Calculated properties

r²SCAN+rVV10 gives hexagonal KAs4O6Br in P6/mmm a computed direct gap Eg^dir of 3.87 eV.
DFT (r2SCAN) gives monoclinic NaLa2OsO6 in P2_1/c a computed direct gap Eg^dir of 1.36 eV and a bandgap calculated with spin–orbit coupling (SOC) of 1.22 eV.
DFT (r2SCAN) gives hexagonal RbGd3F10 in P6_3mc a computed direct gap Eg^dir of 6.39 eV.
r²SCAN+rVV10 predicts that antarcticite (CaCl2·6H2O) has a computed direct gap Eg^dir of 5.47 eV.
r²SCAN+rVV10 predicts that hexagonal BaAs in P-62m has a computed direct gap Eg^dir of 0.68 eV.
DFT (r2SCAN) predicts that Na3AlAs2 in Ibam has a computed direct gap Eg^dir of 1.63 eV.
DFT (r2SCAN) gives H-type La2Si2O7 in P-1 a computed direct gap Eg^dir of 5.23 eV.
r²SCAN+rVV10 predicts that GeAs4S8 in F-43m has a computed direct gap Eg^dir of 1.63 eV.
DFT (r2SCAN) gives tetragonal GdBi2O4Cl in P4/mmm a computed direct gap Eg^dir of 1.79 eV and a bandgap calculated with spin–orbit coupling (SOC) of 1.63 eV. Measurements on it find a band gap of 2.34 eV (powder, diffuse reflectance).
DFT (r2SCAN) gives rhombohedral Y6SeO12 in R-3 a computed direct gap Eg^dir of 2.90 eV.
r²SCAN+rVV10 predicts that LiBaP in P63/mmc has a computed direct gap Eg^dir of 1.34 eV.
DFT (r2SCAN) predicts that monoclinic AgPO4 in C2/c has a computed direct gap Eg^dir of 1.24 eV.
r²SCAN+rVV10 gives K2NaInP2 in Ibam a computed direct gap Eg^dir of 1.60 eV.
r²SCAN+rVV10 gives RbGdSe2 in R-3m a computed direct gap Eg^dir of 2.39 eV.
r²SCAN+rVV10 predicts that rhombohedral KYTe2 in R-3m has a computed direct gap Eg^dir of 2.54 eV and a bandgap calculated with spin–orbit coupling (SOC) of 1.31 eV.
DFT (r2SCAN) predicts that monoclinic SrBiF5 in C2/c has a computed direct gap Eg^dir of 5.16 eV and a bandgap calculated with spin–orbit coupling (SOC) of 4.31 eV.
DFT (r2SCAN) predicts that triclinic Ag2CuPO4 in P1 has a computed direct gap Eg^dir of 1.24 eV.
r²SCAN+U+rVV10 gives triclinic MnTa2F12 in P-1 a computed direct gap Eg^dir of 4.30 eV and a bandgap calculated with spin–orbit coupling (SOC) of 4.15 eV.
DFT (r2SCAN) gives ilmenite-type ZnSnO3 in R-3 a computed direct gap Eg^dir of 2.27 eV and a bandgap calculated with spin–orbit coupling (SOC) of 2.21 eV. In experiments on ZnSnO3 (R-3), the band gap is 3.7 eV (powder, optical absorption) and the optical gap is 3.7 eV (at an unstated temperature, by optical absorption).
r²SCAN+U predicts that tetragonal ZnNi2F6 in P4_2/mnm has a computed direct gap Eg^dir of 4.84 eV.
r²SCAN+U gives triclinic CoSn(SO4)2 in P-1 a computed direct gap Eg^dir of 3.55 eV and a bandgap calculated with spin–orbit coupling (SOC) of 3.55 eV.
r²SCAN+rVV10 gives Gd3Au3Sb4 in I-43d a computed direct gap Eg^dir of 0.86 eV and a bandgap calculated with spin–orbit coupling (SOC) of 0.64 eV.
r²SCAN+rVV10 gives orthorhombic Sr3CaTe4 in Cmmm a computed direct gap Eg^dir of 2.02 eV and a bandgap calculated with spin–orbit coupling (SOC) of 1.75 eV.
DFT (r2SCAN) predicts that Tl2BeF4 in Pnma has a computed direct gap Eg^dir of 4.81 eV and a bandgap calculated with spin–orbit coupling (SOC) of 4.47 eV.
r²SCAN+U predicts that monoclinic Ca3CoMnO6 in C2/c has a computed direct gap Eg^dir of 2.60 eV. In the lab, Ca3CoMnO6 (R-3c) shows a band gap of 1.73 eV (film, UV-visible absorption).
r²SCAN+U predicts that monoclinic CrSbO5 in C2/c has a computed direct gap Eg^dir of 0.93 eV and a bandgap calculated with spin–orbit coupling (SOC) of 0.78 eV.
r²SCAN+rVV10 predicts that rhombohedral MgAl2S4 in R-3m has a computed direct gap Eg^dir of 2.74 eV. In experiments on MgAl2S4 (Pnma), the band gap is 4.33 eV (single crystal, 13 K, optical absorption).
DFT (r2SCAN) predicts that orthorhombic SrBiO2Cl in Cmcm has a computed direct gap Eg^dir of 3.98 eV and a bandgap calculated with spin–orbit coupling (SOC) of 3.58 eV. Measurements on it find a band gap of 3.5 eV (powder).
DFT (r2SCAN) gives monoclinic Gd2Hf2O7 in C2/m a computed direct gap Eg^dir of 4.82 eV and a bandgap calculated with spin–orbit coupling (SOC) of 4.59 eV.
DFT (r2SCAN) gives Fe2HfSi in Fm-3m a computed direct gap Eg^dir of 0.81 eV and a bandgap calculated with spin–orbit coupling (SOC) of 0.73 eV.
DFT (r2SCAN) gives collinsite (Ca2Mg(PO4)2·2H2O) a computed direct gap Eg^dir of 6.48 eV.
DFT (r2SCAN) predicts that AgHgPS4 in Pc has a computed direct gap Eg^dir of 1.93 eV and a bandgap calculated with spin–orbit coupling (SOC) of 1.85 eV. Measurements on it find a band gap of 2.63 eV (optical band gap).